Simulation summary

Within PBEsol, 2H-WSSe (P63mc) (remark: doubtful: it includes the strain energy of another functional's geometry) is found to have a ΔH$_{f}$ of -0.75 eV per atom.
Within PBE, HgO (P63mc) is found to have a lowest q = 0 optical phonon frequency ν$_{opt}$ (minus sign if imaginary) of 28.92 1/cm.
LuBi$_{2}$FeO$_{6}$ (#146) was studied in PET-OMat-S (machine-learned potential), where its volume equals 14.1 A^3/atom.
WCrO6 (P6/mmm) was studied in PET-OMat-S (machine-learned potential), where its lowest q = 0 optical phonon frequency ν$_{opt}$ (minus sign if imaginary) equals -324.6 1/cm.
ordered SrHf$_{0.5}$Ti$_{0.5}$O$_{3}$ (#123) (ε$_{biax}$ = +3% in the (110) plane) was studied in PET-OMAD-S (machine-learned potential), where its strain energy per atom equals 24.79 meV/atom and its mean in-plane stress σ$_{∥}$ (positive = tensile) equals 9.739 GPa.
In$_{4}$P$_{2}$AsN (#160) was studied in PBE, where its ρ$_{calc}$ equals 5.175 g/cc, its mean distance to the closest neighbouring atom equals 2.450 Å, its lattice parameter a equals 4.094 Å, its unit-cell edge length c equals 40.47 Å and its average nearest-neighbor distance at the 4-coordinate N site equals 2.366 Å.
As measured, unstrained MoAl3 (phase not stated) has a band gap of 0 eV (metallic, no gap). D022 MoAl$_{3}$ (uniaxially strained by -0.8% along [110]) was studied in r2SCAN, where its computed energy gap equals 0.00 eV.
MoRe (Pm-3m) was studied in PBE, where its ΔH$_{f}$ equals 0.10 eV per atom.
LiY$_{2}$Pt (#225) was studied in r2SCAN, where its volume equals 21.8 A^3/atom.
antiperovskite Fe$_{3}$NiN (uniaxially strained by -1.5% along [110]) was studied in MACE-MPA-0 (machine-learned potential), where its strain energy per atom equals 1.849 meV/atom and its uniaxial stress (tension positive) equals -3.789 GPa.
TiPdSi2 (Pmc21) (+0.5% biaxial strain in the (100) plane) was studied in r2SCAN, where its average DOS within approximately ±0.2 eV of the Fermi level equals 0.372 states/eV per atom.
ordered Sn$_{0.375}$Si$_{0.625}$ (#156) was studied in GFN1-xTB (tight binding), where its C$_{44}$ equals 12.04 GPa.
Measurements on Pd3P2S8 (P-3m1) find an optical gap of 2.0 eV (roughly, at 300 K, from a Tauc plot of transmittance, on an exfoliated single crystal). Within PBE+D3(BJ), Pd$_{3}$P$_{2}$S$_{8}$ (#164) is found to have a computed energy gap of 1.41 eV.
Within WC, matlockite-type BaFCl (P4/nmm) is found to have an electron effective mass of 0.56 m₀.
ZnSiN2 (P3m1) (+1% uniaxial strain along [0001], other dimensions held) was studied in GW (G0W0 from LDA), where its computed energy gap equals 1.95 eV.
Experiment gives Zn0.25Mg0.75 (amorphous) a density of 2.65 g/cm³ (metallic glass). Within r2SCAN, ordered Zn$_{0.25}$Mg$_{0.75}$ (#194) is found to have a ρ$_{calc}$ of 2.946 g/cc, a mean distance to the closest neighbouring atom of 2.947 Å, a lattice parameter a of 6.135 Å, a unit-cell edge length c of 4.782 Å and an average nearest-neighbor distance at the 12-coordinate Mg site of 3.027 Å.
Co2Pt3PdNi2 (Pmm2) (-2% biaxial strain in the (100) plane) was studied in EAM (force field), where its strain energy per atom equals 5.944 meV/atom and its mean in-plane stress σ$_{∥}$ (positive = tensile) equals -3.881 GPa.
Within MACE-MPA-0 (machine-learned potential), CrAl$_{2}$B$_{2}$ (#44) (remark: doubtful: it relaxed to a cell whose proportions differ from the given one's by over 8%; without LO-TO splitting) is found to have a highest optical phonon frequency at Γ of 735 1/cm.
Te$_{2}$SeO$_{9}$ (#164) (pressure: 12 GPa) was studied in SCAN (remark: doubtful), where its average DOS within approximately ±0.4 eV of the Fermi level equals 0.224 states/eV per atom.
Within PET-MAD-S 1.6 (machine-learned potential), ordered Si$_{0.5}$Ge$_{0.25}$Sn$_{0.25}$ (#6) (ε$_{biax}$ = +4.5% in the (010) plane) is found to have a volume of 25.8 A^3/atom.
In the lab, TaN (P-6m2) at ambient pressure shows a volume of 10.78 Å³/atom (diffraction). theta-TaN (#187) (pressure: 3 GPa) was studied in PET-OMat-S (machine-learned potential), where its volume equals 10.9 A^3/atom.
Within PBEsol, NiN (#216) is found to have a mean distance to the closest neighbouring atom of 1.847 Å, a lattice parameter a of 4.265 Å and an average nearest-neighbor distance at the 4-coordinate Ni site of 1.847 Å.
Within LDA, a 2D sheet of CoC$_{2}$N$_{2}$S$_{2}$ is found to have a maximum local spin moment of 0.697 μ_B.
When Na (Im-3m) is measured, the bulk modulus is 6.6 GPa (bcc, single crystal, 300 K, adiabatic). Na (#229) was studied in BLYP, where its bulk modulus B equals 9 GPa.